First-principles data

Within LAK, TiNbGe2 (Cmmm) (+3.6% shear strain between [010] and [001]) is found to have a theoretical energy gap of 0.00 eV. A sheet of gallium(II) sulfide (on the lattice of GaSe) was studied in DFT (PBE), where its conduction band minimum below the vacuum level equals 4.78 eV. Within DFT (PBEsol), GdTiGe (I4/mmm) (-3% biaxial strain in the (001) plane) is found to have a strain along the (001) plane normal of 2.196 %. Co2FeMn3O8 (R-3m) was studied in r2SCAN meta-GGA, where its magnetic moment per atom equals 0.78 μB per atom. Within rVV10, B2NP (P-3m1) is found to have a ΔHf of -0.22 eV per atom. Within PET-OMAD-S (machine-learned potential), GaN3Y2 (P3m1) (remark: without LO-TO splitting) is found to have a highest optical phonon frequency at Γ of 632 cm⁻¹. A sheet of HfSe4Zr (+3% uniaxial strain along a shortest lattice vector) was studied in rVV10, where its VBM depth below vacuum equals 5.48 eV. Experimentally, unstrained ZnS (P63mc) has an electron mass of 0.28 m_e (experimental value quoted from Madelung's 1992 compilation). wurtzite zinc sulphide (P63mc) (+0.75% biaxial strain in the (10-10) plane) was studied in PBEsol+D3, where its conduction-band effective mass equals 0.17 mₑ. Within PET-OMAD-S+D3(BJ) (machine-learned potential), GaIn3SSe3 (P3m1) (-1.6% biaxial strain in the (0001) plane) is found to have a strain energy of 4.019 meV per atom and a mean in-plane normal stress in the tension-positive convention of -1.595 GPa. Within HSE06@PBE, a sheet of hafnium disulphide is found to have a theoretical energy gap of 2.25 eV. In4S2SeTe (P3m1) was studied in PBE+D3(BJ), where its ΔHf equals -0.45 eV per atom. BInNP (P3m1) was studied in revPBE+D3(BJ), where its atomic volume equals 13.5 A^3/atom.